[revPBE] α-LiFePO4, (100) biaxial strain, ε = +1.6% (remark: not the ground state): net magnetic moment μ = 0.57 μ_B/atom; vs measured: unstrained LiFePO4 (orthorhombic olivine, Pnma): saturation moment per atom 0.6286 μB (single crystal, in a saturating field, 5 K, pulsed-field magnetization)
[LAK] theta-TaN (P-6m2), -3% biaxial strain in the (0001) plane: DOS within ~0.2 eV of EF = 0.021 states/eV per atom, strain energy per atom = 55.12 meV atom⁻¹, average in-plane stress (σxx + σyy)/2 (tensile > 0) = -27.89 GPa
[PET-OMAD-S (machine-learned potential)] Zn3SeTe2 (I4/mmm): formation energy = -0.23 eV per atom
[SevenNet-0 (machine-learned potential)] LaBiFe2O6 (lanthanum bismuth iron oxide) (R32): V/N = 12.4 Å³/atom
[DFT-PBE] ordered In0.5Ga0.5Se0.25Te0.75 (Fmm2), +3% (100) biaxial strain, out-of-plane dimension fixed: theoretical band gap = 0.47 eV
[PET-OMat-S (machine-learned potential)] Hf6NiSb2 (hafnium nickel antimonide) (P-62m), (0001) biaxial strain, ε = +0.5%: strain energy per atom = 0.594 meV atom⁻¹, average in-plane stress (σxx + σyy)/2 (tensile > 0) = 0.891 GPa
[DFT-PBEsol] intermetallic Mn3Fe4Co (C2/m), [100] axis strained uniaxially by -2%: theoretical band gap = 0.00 eV
[PBE+SOC] TlGaSSe, atomically thin sheet (remark: doubtful): CBM depth below vacuum = 5.19 eV